Computed values

tetragonal LaZnPO (space group P4/nmm) was studied in r²SCAN+rVV10, where its lattice contribution to the thermal conductivity at 300 K, maximized over direction (Boltzmann equation, r2SCAN functional) equals 11.01 W/m·K.
The (301) surface of tetragonal Ca$_{2}$SnGe$_{2}$ (space group P4/mbm) was studied in DFT (r2SCAN), where its WF equals 3.50 eV.
Within r²SCAN, intrinsic part, bands filled at 300 K, MnP-type vanadium monoarsenide is found to have a spin-Hall conductivity (SHC) at the r²SCAN level of -442 ħ/e S/cm and a collinear spin Hall conductivity from r2SCAN with spins parallel to the spin current of 124 ħ/e S/cm.
Within r²SCAN+D4, monoclinic TiMo$_{5}$ (space group C2/m) is found to have a photon-energy span of the hyperbolic band of 0.00 eV, a C* of 1, a L* of 81, an a* (redness/greenness) of 0.00, a b* of -1 and a smallest principal plasma frequency ħω_p of 6.12 eV.
cubic HfRu$_{3}$B (space group Pm-3m) was studied in r²SCAN, with independent particles, where its extinction coefficient κ of the film at a wavelength of 248 nm equals 3.11 and its n (film, λ = 248 nm) equals 2.05.
Measurements on SrBi2Nb2O9 (Cmc21) find a band gap of 3.43 eV (powder, UV-visible absorption edge). Within HSEsol, SrBi2Nb2O9 (space group Cmc21) is found to have a computed electronic band gap of 3.56 eV.
monoclinic AlNbO4 (space group C2/m) was studied in hybrid DFT (HSE06), where its computed minimum direct band gap equals 5.47 eV, its computed E$_{g}$^SOC equals 5.22 eV, its D$_{calc}$ equals 4.36 g/cm3 and its energy above the convex hull of competing phases equals -31 meV atom⁻¹.
Within r²SCAN+rVV10, orthorhombic PdSnSe$_{2}$ (space group Imma) is found to have a D$_{calc}$ of 6.66 g/cm3, an energy above the convex hull of competing phases of 112 meV atom⁻¹, a cohesive energy of 3.68 eV per atom and a density of states at the Fermi energy of 0.07 per eV per atom.
Within r²SCAN+rVV10, Tl2Te2O5 (space group P21/c) is found to have a shear modulus μ of 14 GPa and a Young's modulus (Y) of 35 GPa.
Within Boltzmann equation in the hybrid HSE06, tetragonal ordered Mg$_{0.5}$Zn$_{0.5}$S (space group P-4m2) is found to have a coherence fraction κ$_{C}$/κ$_{L}$ at 300 K (HSE06, BTE) of 0.52 %, a max-to-min anisotropy ratio of the phonon thermal conductivity at 300 K from HSE06 BTE calculations of 1.25, a HSE06 lattice thermal conductivity along the least conductive direction at 300 K of 15.0 W/m·K, an avg. phonon linewidth/frequency (300 K, BTE, HSE06) of 0.94 % and an average lattice thermal conductivity at 300 K from the Boltzmann transport equation (HSE06) of 17.50 W/m·K.
CaHoFe2O6 (space group Pmn21) was studied in DFT (r2SCAN), where its shear modulus μ equals 82 GPa and its Young's modulus (Y) equals 213 GPa.
Within DFT (r2SCAN), double perovskite Mn$_{2}$CrSbO$_{6}$ is found to have a bulk modulus B$_{0}$ of 194 GPa.